LuRbFr2F6 (space group Fm-3m)
functional: HISS
CBM effective mass: 0.42 m_e

Al2Ga3P5 (space group C2), Si_P defect (site 3 of 3), 1-in-15 replacement
functional: DFT-PBEsol
substitution energy E_sub: 2.11 eV

SrLaIr4Ge4 (space group P4/mmm), neutral Ir-on-Ge antisite (site 1 of 2), 30-atom cell
functional: DFT (r2SCAN)
average outward movement of the atoms coordinating the defect site: -0.010 angstrom
largest atomic shift in the host crystal: 0.115 angstrom

SnBe2SiSbAs3 (space group P1)
functional: hybrid DFT (HSE06)
E_form: -0.19 eV atom⁻¹

Ba2Zn4In3Sn (space group P-4m2), Li substituting for Zn (site 2 of 3), 1 in 16
functional: HSE12
electronic density of states near the Fermi level (within about 0.4 eV): 0.342 states/eV per atom

InPdBa (space group P2_13)
functional: r²SCAN+SOC
cell volume per atom: 31.4 Å³ per atom

ScNi2Si (space group P63/mmc), neutral Ni vacancy, 32-atom cell, from the pure elements
functional: r²SCAN+rVV10
E_form: 1.52 eV

InNi2Lu2, film, in (100) orientation,, approximately 7 Å thick, with Y on the outermost Lu sites
functional: DFT-PBEsol
work function φ: 3.14 eV

Al2NiTi, film, in (001) orientation,, ~12 Å thick, indexed on the ordered crystal's axes
functional: DFT (LDA)
electronic density of states near the Fermi level (within about 0.2 eV): 0.799 states/eV per atom

YInO3 (space group Pnma), Ag substituting for In, 1 in 8
functional: DFT (r2SCAN)
remark: doubtful
calculated width of the largest electronic gap close to E_F: 1.956 eV
expt.: undoped YInO3 (P63cm): band gap 3.8 eV (powder, diffuse reflectance edge)

Ge3C2(110) surface (space group Imm2), film 4.9 angstroms in thickness
functional: DFT (r2SCAN)
remark: doubtful
work function φ: 5.11 eV

Zn6ScY (space group P4/mmm), Au_Zn defect (next to 2 Sc, 2 Y and 10 Zn), 1-in-24 replacement
functional: DFT (r2SCAN)
unit-cell parameter a: 4.555 angstrom
unit cell dimension c: 6.471 angstrom
average of the 14 shortest interatomic distances from the doping site: 3.000 angstrom
atomic volume change ΔΩ/Ω_0: 0.654 %

Bi2FeTi3Sc3 (space group P-62m)
functional: WC
remark: doubtful
cell volume per atom: 20.1 Å³ per atom

CdPb2SeTe2(100) surface (space group Imm2), film 8.7 angstroms in thickness
functional: DFT (r2SCAN)
mean nearest-neighbor separation: 2.812 angstrom
separation of the film's two opposite outermost atomic planes: 7.499 angstrom
minimum interatomic distance: 2.594 angstrom

Pd2Ti, film, in (001) orientation,, approximately 9 Å thick, with Au on the outermost Pd sites
functional: hybrid DFT (HSE06)
calculated band-gap energy: 0.00 eV

Mg2AgAlSe4 (space group I-42m), (100) surface, 8.9 Å film
functional: hybrid DFT (HSE06)
ionization energy: 6.49 eV

ZnHgSeTe(100) surface (space group Pmn2_1), film 8.5 angstroms in thickness
functional: r²SCAN+SOC
electron affinity χ: 4.00 eV

Ga4Mn (space group R-3m), Cr_Mn defect, 1-in-6 replacement
functional: DFT-PBEsol
unit-cell parameter a: 7.814 angstrom
unit cell dimension c: 4.782 angstrom
average of the 8 shortest interatomic distances from the doping site: 2.399 angstrom
atomic volume change ΔΩ/Ω_0: 0.393 %

AgAuK2O4(010) surface (space group Amm2), film 4.3 angstroms in thickness
functional: r²SCAN+D3(BJ)-ATM
remark: doubtful: it includes the strain energy of another functional's geometry
surface energy γ: 0.27 J m⁻²

ZnYPS (space group R-3m)
functional: HSE06+D3
calculated E_g (direct): 1.994 eV
m_h* (harmonic average over directions): 0.406 m_e

In3Ir2Sc3 (space group P-62m), neutral V_Sc defect, simulation box of 24 atoms
functional: SCAN
electronic density of states near the Fermi level (within about 0.4 eV): 0.648 states/eV per atom

BiNa2KBr6 (space group R3), neutral V_Na defect (site 2 of 2), 30-atom supercell, elemental reference states
functional: DFT-PBEsol
E_form: 4.09 eV

Al6As5Sb (space group C222)
functional: hybrid DFT (HSE06)
calculated width of the largest electronic gap close to E_F: 1.859 eV
calculated HOMO-LUMO gap: 1.859 eV

SnPb4Se4Te(010) surface (space group Cm), film 4.3 angstroms in thickness
functional: DFT (r2SCAN)
calculated band-gap energy: 1.54 eV
expt.: bulk SnPb4Se4Te (alloy, Fm-3m): band gap 0.14 eV (300 K, handbook value)

uranium oxysulfide (UOS) (space group P4/nmm)
functional: PBEsol+U
remark: doubtful
electronic density of states near the Fermi level (within about 0.4 eV): 0.026 states/eV per atom
spin polarisation of the electronic states near the Fermi level: 47.88 %

GaAlBAs3 (space group Imm2), (100) surface, 9.4 Å film
functional: MACE-MPA-0 (machine-learned potential)
surface energy γ: 0.48 J m⁻²

HfSnSe4 (space group P21/m), sheet, 1 layer
functional: rev-vdW-DF2
electron affinity χ: 5.40 eV

Cu2SrBaO8 (space group P1)
functional: SevenNet-0 (machine-learned potential)
remark: doubtful: it relaxed to a cell whose proportions differ from the given one's by over 8%
bulk modulus B_0: 46 GPa

SnTiS4 (space group P-3m1), Al_Ti defect, with 12.5% aluminum
functional: rVV10
remark: doubtful: the moment doesn't fit the electron count, so bands are partly filled on this k-mesh
cell spin magnetic moment: 0.556 Bohr magnetons
largest local magnetic moment (spin contribution): 0.048 Bohr magnetons

Al2InN3(010) surface (space group Imm2), film 14.6 angstroms in thickness
functional: TM
ionization energy: 5.85 eV

CdBeSe2 (space group I-42d), neutral Li_i defect, simulation box of 32 atoms
functional: hybrid DFT (HSE06)
calculated width of the largest electronic gap close to E_F: 2.674 eV
calculated HOMO-LUMO gap: 0.000 eV

MgBa2P2(100) surface (space group Cmc2_1), film 8.9 angstroms in thickness
functional: DFT (r2SCAN)
calculated E_g (direct): 0.954 eV